{"formula": "AlGa2In2P5", "sg": "Imm2, no. 44", "xc": "optB88-vdW", "hole mass (harmonic mean over directions) [m_e]": 0.216}
{"formula": "CdHgSb2S4Cl2", "sg": "Pmn21", "xc": "DFT-PBE", "hole mass (harmonic mean over directions) [m_e]": 1.451, "energy of mixing from CdSbS2Cl and HgSbS2Cl in the Pnma structure [meV/atom]": -0.162}
{"formula": "Ga2TeSe", "sg": "P3m1, no. 156", "xc": "r2SCAN+D3(BJ)", "hole mass (harmonic mean over directions) [m_e]": 0.203}
{"formula": "Mo3WS8", "sg": "Cm, no. 8", "case": "2D form, number of layers: 2", "xc": "PBE+D3(BJ)", "hole mass (harmonic mean over directions) [m_e]": 0.962}
{"formula": "WSSe", "sg": "Cm, no. 8", "xc": "r2SCAN+rVV10", "hole mass (harmonic mean over directions) [m_e]": 0.738}
{"formula": "WMoSe3Te", "sg": "Pmc21", "xc": "GLLB-SC", "hole mass (harmonic mean over directions) [m_e]": 1.026}
{"formula": "Ga2Al2SiGeO10", "sg": "P1", "xc": "DFT-r2SCAN", "remark": "doubtful", "hole mass (harmonic mean over directions) [m_e]": 2.767}
{"formula": "SnGe2SiO8", "sg": "P2, no. 3", "xc": "DFT-PBE", "remark": "doubtful", "hole mass (harmonic mean over directions) [m_e]": 2.071}
{"formula": "Mg2InAl3O8", "sg": "Cm", "xc": "DFT-PBE", "hole mass (harmonic mean over directions) [m_e]": 3.665}
{"formula": "Cs2BrI", "sg": "P4/mmm, no. 123", "xc": "WC", "remark": "doubtful", "hole mass (harmonic mean over directions) [m_e]": 1.207}
{"formula": "Sn4S5Se3", "sg": "Cm, no. 8", "xc": "PBE+D3(BJ)", "hole mass (harmonic mean over directions) [m_e]": 0.830}
{"formula": "GeBi2Te4", "sg": "R3m", "xc": "DFT-r2SCAN", "hole mass (harmonic mean over directions) [m_e]": 0.383}
{"formula": "TiHfS4", "sg": "C2/c, no. 15", "case": "2D form, number of layers: 2", "xc": "r2SCAN+D3(BJ)", "hole mass (harmonic mean over directions) [m_e]": 0.224}
{"formula": "RbCsH4P2O8", "sg": "Pm, no. 6", "xc": "DFT-PBE", "remark": "doubtful", "hole mass (harmonic mean over directions) [m_e]": 5.177}
{"formula": "ZnHgSeSO8", "sg": "Pm, no. 6", "xc": "PBE+D3(BJ)", "remark": "doubtful", "hole mass (harmonic mean over directions) [m_e]": 1.786}
{"formula": "PtHfS2Se2", "sg": "Pm, no. 6", "case": "2D form, layer number N = 1", "xc": "rev-vdW-DF2", "hole mass (harmonic mean over directions) [m_e]": 0.317}
{"formula": "Al4NAs3", "sg": "I-42m", "xc": "DFT-r2SCAN", "remark": "doubtful", "hole mass (harmonic mean over directions) [m_e]": 0.582}
{"formula": "Sn2SeS3", "sg": "P-3m1", "case": "sheet, 1 layer", "xc": "DFT (LDA)", "hole mass (harmonic mean over directions) [m_e]": 0.426}
{"formula": "AuAsP2Se7", "sg": "C2, no. 5", "xc": "DFT (LDA)", "remark": "doubtful: the gap is so narrow that the bands may be inverted", "hole mass (harmonic mean over directions) [m_e]": 0.695}
{"formula": "3R-WS2", "sg": "R3m", "xc": "GLLB-SC", "hole mass (harmonic mean over directions) [m_e]": 0.633, "measured": "WS2 (single-layer 2H, P63/mmc): hole mass 0.45 m_e (monolayer, doped, 85 K, ARPES)"}
{"formula": "SnPbCs2I4Br2", "sg": "Pmmm, no. 47", "xc": "DFT-r2SCAN", "hole mass (harmonic mean over directions) [m_e]": 0.070}
{"formula": "BN", "sg": "Fmm2, no. 42", "case": "2D form, number of layers: 4", "xc": "r2SCAN+rVV10", "hole mass (harmonic mean over directions) [m_e]": 0.717}
{"formula": "SiGe2N4", "sg": "P21/m, no. 11", "xc": "DFT-PBEsol", "hole mass (harmonic mean over directions) [m_e]": 1.341, "highest zone-centre vibration of the computed cell [cm⁻¹]": 967.5}
{"formula": "WMoCuLi2O8", "sg": "P1, no. 1", "xc": "DFT-PBE", "remark": "doubtful", "hole mass (harmonic mean over directions) [m_e]": 1.826}
{"formula": "SnScGeSbSe2S3", "sg": "P3m1, no. 156", "xc": "rVV10", "hole mass (harmonic mean over directions) [m_e]": 0.449, "energy of mixing from ScSnGeSbSe5 and ScSnGeSbS5 in the P3m1 structure [meV/atom]": -11.18}
{"formula": "MgZn2Cd2O5", "sg": "Cm", "xc": "PBE+D3(BJ)", "hole mass (harmonic mean over directions) [m_e]": 0.376}
{"formula": "BiSbS3", "sg": "P21/m, no. 11", "case": "2D form, layer number N = 1", "xc": "LDA (VWN)", "remark": "doubtful", "hole mass (harmonic mean over directions) [m_e]": 0.757}
{"formula": "InP", "sg": "I-4m2, no. 119", "xc": "DFT-PBE", "hole mass (harmonic mean over directions) [m_e]": 0.088, "measured": "InP (F-43m): hole mass 0.64 m_e"}
{"formula": "InGaSeS", "case": "sheet", "xc": "PBEsol+D3", "remark": "doubtful", "hole mass (harmonic mean over directions) [m_e]": 3.410}
{"formula": "Hf2PbSrSi6O18", "sg": "P312, no. 149", "xc": "LAK", "hole mass (harmonic mean over directions) [m_e]": 1.982}
{"formula": "Al2GaLi3O6", "sg": "C2/m, no. 12", "xc": "DFT (LDA)", "remark": "doubtful", "hole mass (harmonic mean over directions) [m_e]": 1.103}
{"formula": "ScLuLa2O6", "sg": "R3, no. 146", "xc": "DFT-r2SCAN", "hole mass (harmonic mean over directions) [m_e]": 1.162}